| Formula | Symmetry | System | Functional | Remark | Calculated lowest direct bandgap [eV] | experiment |
|---|---|---|---|---|---|---|
| GeY2Sb2Te7 | P3m1 | (0001) biaxial strain, ε = -1.5% | HSE06@PBE | - | 0.849 | - |
| wurtzite cadmium monosulfide | - | (0001) biaxial strain, ε∥ = +2.4%, ε⊥ = 0 | TPSS | - | 1.319 | unstrained CdS (P63mc): band gap 2.4 eV (bulk) |
| hafnium zirconium titanium oxide (HfZrTi2O8) | Cmm2 | - | MS2 | - | 2.780 | - |
| NaLaHf2O6 | P4/mmm | - | GGA-PBE | - | 3.707 | - |
| sodium monoxide | Pnma | - | GGA-PBEsol | - | 1.748 | - |
| AlB3N4 | Pmm2 | at 3 GPa | GFN1-xTB (tight binding) | - | 1.301 | - |
| HfSnGe2O8 | I-4 | - | GGA-PBE | - | 2.129 | - |
| Mg6SiSnGe | Imm2 | - | SCAN | - | 0.379 | - |
| B1 lithium fluoride | - | ε_[001] = -0.5%, uniaxial | GW (G0W0 from PBE) | - | 13.31 | unstrained LiF (Fm-3m): band gap 13.6 eV (direct) |
| tantalum vanadium oxide (TaVO5) | C2/m | (001) biaxial strain, ε = +2% | HSE03 | - | 2.503 | - |
| SnTe2O6 | Pa-3 | - | r2SCAN meta-GGA | - | 4.367 | - |
| calcium zirconium titanium oxide (Ca2ZrTiO6) | Amm2 | fixed Pb2ZrTiO6 cell | GGA-PBE | - | 3.446 | - |
| magnesium yttrium telluride (MgY2Te4) | P-6m2 | - | GW (G0W0 from PBEsol) | - | 2.065 | - |
| bixbyite gallium sesquioxide | - | at 5 GPa | PBE0@PBE | - | 4.879 | Ga2O3 (β, C2/m) at ambient pressure: smallest direct gap 4.9 eV (ARPES) |
| aluminum magnesium zinc oxide (Al4MgZnO8) | F-43m | (111) biaxial strain, ε = +2% | HSE06@PBE | - | 5.700 | - |
| GaAlN2 | P3m1 | - | GGA-PBE | - | 2.656 | - |
| zinc blende aluminium antimonide | - | at 3 GPa | revTPSS | - | 2.154 | AlSb (F-43m): smallest direct gap 2.22 eV (single crystal, 300 K, p-type, electroreflectance) |
| 19H-carborundum | - | ε = +4.5% along [0001], all other strain components zero | GFN1-xTB (tight binding) | - | 3.000 | unstrained SiC (cubic, F-43m): smallest direct gap 6.0 eV (300 K) |
| cubic SrZrO3 | Pm-3m | at 5 GPa | HSEsol | - | 5.215 | - |
| titanium(IV) oxide-II | Pbcn | (010) biaxial strain, ε = -1% | GFN1-xTB (tight binding) | - | 2.072 | unstrained TiO2 (anatase, I41/amd): smallest direct gap 3.5 eV |
| half-Heusler HfNiSn | F-43m | -4.5% uniaxial strain along [111], other dimensions held | GGA-PBE | doubtful: the gap is so narrow that the bands may be crossed or inverted | 0.898 | - |
| BaSrZr2O6 | Cmcm | - | r2SCAN meta-GGA | - | 3.966 | - |
| GeSi2N4 | P2_1/m | (001) biaxial strain, ε = +2% | HSE06@PBE | - | 5.427 | - |
| Si5Ge3 | P-43m | - | GGA-PBE | - | 0.526 | - |
| Si5GeN8 | Cc | - | rSCAN | - | 4.731 | - |
| silicon(IV) oxide | Pna2_1 | ε_[001] = -3%, uniaxial | HSE06@PBE | - | 7.551 | unstrained SiO2 (P42/mnm): optical gap 8.75 eV (single crystal, 290 K, optical absorption threshold) |
| Cd4S2SeTe | P3m1 | - | r2SCAN meta-GGA | - | 0.342 | - |
| indium gallium phosphide (InGa2P3) | Imm2 | fixed InGa2As3 cell | PBE0 | - | 2.252 | - |
| tungsten(IV) sulfide | P6_3/mmc | (0001) biaxial strain, ε = +1% | r2SCAN meta-GGA | - | 1.791 | unstrained WS2 (P63/mmc): smallest direct gap 2.0 eV (300 K, A exciton transition energy, exciton binding not added) |
| rock-salt BaO | Fm-3m | - | HSE06@PBE | - | 3.513 | smallest direct gap 3.98 eV (NaCl type, single crystal, 2 K, direct gap at X point) |
| Pb2HfSnO6 | Pmm2 | +1.6% uniaxial strain along [100] | PW91 | - | 2.458 | - |
| Rb2FCl | Pma2 | -1.5% uniaxial strain along [100] | HSE06@PBE | - | 6.192 | - |